{"compound": "HoTm2YN4", "space_group": "P2/m", "method": "r2SCAN meta-GGA", "volume [Å³/atom]": 14.1}
{"compound": "Sc6GeP2S3", "space_group": "C2/m", "method": "r2SCAN meta-GGA", "electrons per atom (filled shells, Sc 3d)": 1.8, "band centre from the Fermi level (filled shells, Sc 3d) [eV]": -3.29, "electrons per atom (filled shells, Ge 4s)": 1.4, "band centre from the Fermi level (filled shells, Ge 4s) [eV]": -8.71, "electrons per atom (filled shells, Ge 4p)": 3.4, "band centre from the Fermi level (filled shells, Ge 4p) [eV]": -2.12}
{"compound": "CaRuRh2Ga4", "space_group": "R-3m", "method": "r2SCAN meta-GGA", "electrons per atom (filled shells, Ga 4p)": 2.1, "band centre from the Fermi level (filled shells, Ga 4p) [eV]": -3.31}
{"compound": "Bi(SeO3)Cl", "space_group": "Pnma", "experimental value": "Bi(SeO3)Cl (Pna21): volume 18.27 Å³/atom (diffraction)", "method": "r2SCAN meta-GGA", "volume [Å³/atom]": 18.5}